Calculations on KZr3C2O2 (space group R-3m) with PBEsol yield an E_f of -1.81 eV/atom.
With PBE, we obtain for CaFe2P2 (space group I4/mmm) an atomic volume of 14.6 Å³ per atom. Experiment gives CaFe2P2 (I4/mmm) a volume of 14.84 Å³/atom (diffraction).
With r2SCAN, we obtain for TaPt5Si (space group P4/mmm) a magnetic moment of 0.00 μB per atom.
With r2SCAN, we obtain for Sc(CN2)F (space group Pmmm) a crystal density of 2.42 g/cm^3, a decomposition energy ΔEd (compound minus competing phases) of 20 meV/atom and an E_coh of 6.17 eV/atom.
With r2SCAN+rVV10, we obtain for cesium tetrabromomercurate (space group Pnma) an E_f of -1.43 eV/atom.
Calculations on RbSnF3 (space group Pmmn) with r2SCAN yield an atomic volume of 21.7 Å³ per atom. When RbSnF3 (P21/c) is measured, the volume is 20.64 Å³/atom (296 K, diffraction).
With r2SCAN, we obtain for Al6B19O30N5 (space group R3m) a crystal density of 3.30 g/cm^3, a decomposition energy ΔEd (compound minus competing phases) of 40 meV/atom and an E_coh of 6.66 eV/atom.
With r2SCAN+rVV10, we obtain for BiSF (space group P4/nmm) a magnetic moment of 0.00 μB per atom.
Calculations on MoO2F2·H2O (space group P21/m) with r2SCAN yield a magnetic moment of 0.00 μB per atom.
Calculations on FrPb2Ta3O10 (space group Amm2) with r2SCAN yield an electron effective mass m* of 0.62 m_e.
Calculations on Cd3I5Br (space group Pmmn) with r2SCAN+rVV10 yield a min ω_opt(Γ) of 4 1/cm and a maximum zone-center phonon frequency with LO-TO splitting of 182 1/cm.
With HSE06 with spin-orbit coupling, we obtain for KNa2As (space group Pmmn) an E_inv (HSE06, negative for inverted bands) of 0.65 eV, an Eg (HSE06+SOC) of 0.65 eV and a topological gap (HSE06) of 0.00 eV.
Calculations on alpha-lead orthovanadate with at 0 K, r2SCAN yield a maximum rij^S of 6.69 pm/V, a n³r^S in the optimum orientation of 74.0 pm/V and a highest ratio of constant-strain n³r to relative permittivity along the field of 2.33 pm/V.
With r2SCAN, we obtain for SnCN2 (space group R-3m) a magnetic moment of 0.00 μB per atom.
With r2SCAN, we obtain for Cs2Ni3S4 (space group Fddd) a crystal density of 4.28 g/cm^3, a decomposition energy ΔEd (compound minus competing phases) of -105 meV/atom and an E_coh of 3.91 eV/atom.
Calculations on Tl3VO4 (space group P-3) with r2SCAN+rVV10 yield an electron effective mass m* of 1.43 m_e.
With PBE, of the electrons alone, we obtain for zirconium germanate (space group P-421m) a real part of the refractive index of 2.241 and a birefringence of 0.132.
Calculations on Ba5Tl2In3Sn (space group P-6m2) with isotropic Eliashberg theory in PBEsol yield a Tc (isotropic Migdal–Eliashberg) of 0.4 K.
Calculations on Cu4InSn (space group F-43m) with r2SCAN yield an E_f of 0.04 eV/atom.
Calculations on Zr2N (space group I41/amd) with PBEsol yield a phonon-limited resistivity along the most conductive direction at 300 K of 34.83 μΩ-cm, a ρ_max/ρ_min over crystal directions of 1.03, a phonon-limited electrical resistivity at 77 K from the Ziman formula of 4.46 μΩ-cm, a relative temperature coefficient of the electron-phonon resistivity, d(ln ρ)/dT, at 300 K of 0.40 % per K, an electron momentum relaxation time at 300 K (Drude model) of 13.4 fs and a ħω_p (PBEsol) of 3.21 eV.
Calculations on Zr3Mo3Si2P (space group P-62m) with PBE yield a magnetic moment of 0.00 μB per atom.
Calculations on potassium tetrafluoropalladate(II) (space group C2/m) with r2SCAN yield a magnetic moment of 0.00 μB per atom.
Calculations on tetragonal silver indium sulfide with HSE06 yield an E_f of -0.56 eV/atom.
Calculations on RbGeSiH (space group Pmn21) with r2SCAN yield a magnetic moment of 0.00 μB per atom.